Simulation summary

Q: What does r²SCAN give for the (112̄0) facet of Pb₄SnSe₄Te [#166] (film thickness 8.7 Å)?
A: The computed bandgap is 1.12 eV.
In the lab, bulk Pb4SnSe4Te (alloy, Fm-3m) shows a band gap of 0.14 eV (300 K, handbook value).

Q: What does HSE03 give for the (100) facet of Zr₂Co₂Au [#127] (film thickness 6.9 Å)?
A: The computed bandgap is 0.00 eV.

Q: What does HISS give for CsRbAuP [Ama2]?
A: The computed bandgap is 1.67 eV.

Q: What does HSE give for SrPdAuSi₂ [#119]?
A: The computed bandgap is 0.00 eV.